## (001)-oriented cubic HfOS surface in P2₁3, cubic, 11.3 Å slab
PBE0@PBE results
E_vac − E_CBM: 2.1 eV

## WS2 in P63/mmc, sheet, 3 layers
PBE+D3(BJ) results
E_vac − E_CBM: 4.0 eV
experimental value: WS2 (R3m): electron affinity 3.62 eV (film, 1 layer, inverse photoemission with UPS)

## hexagonal Ga₃Mg in P6₃/mmc, hexagonal, neutral magnesium on the gallium site, supercell of 24 atoms
BLYP results
remark: doubtful
DOS within ~0.4 eV of EF: 0.404 states/eV per atom

## cubic GaS₈W₄ in F-43m, cubic
PBE results
V/N: 18 A^3/atom

## HfTi3 in Imm2
PBE results
mass density: 7.163 g/cc
average nearest-neighbor distance: 2.921 Å
lattice parameter a: 3.027 Å
cell parameter along the b axis: 9.501 Å
c lattice constant: 5.192 Å
mean nearest-neighbour (NN) distance of hafnium for a coordination number of 12: 2.984 Å

## HfSnS4 in I41/a, (110) surface, 6.6 Å film
WC results
E_vac − E_CBM: 5.3 eV

## WC-type CTa in P-6m2, hexagonal, molybdenum incorporated on the tantalum sublattice, 1/18 substitution
PBEsol results
DOS within ~0.4 eV of EF: 0.695 states/eV per atom

## R8 Ge, neutral vacancy (site 1 of 2), 32-atom cell, chemical potentials of the pure elements
PBE results
defect formation enthalpy ΔHf: 1.2 eV

## Li3AgAuF5 in Imm2
PBEsol results
V/N: 10 A^3/atom

## Sc2AlN3 in Immm, (001) surface, 4.6 Å film
PBE results
vacuum work function: 3.2 eV

## baddeleyite-type NOTa
r2SCAN results
lattice parameter a: 4.979 Å
cell parameter along the b axis: 5.043 Å
c lattice constant: 5.195 Å
conventional unit-cell parameter β: 99.57 deg
experimental value: a = 4.967, b = 5.035, c = 5.183 Å (baddeleyite (monoclinic), 300 K, powder XRD, on the paper's own axes)

## tetragonal C₅Si₄Sn in I-4m2, tetragonal
PBEsol results
calculated widest band gap in the vicinity of the Fermi level: 1.031 eV
calculated energy gap between occupied and unoccupied states: 1.031 eV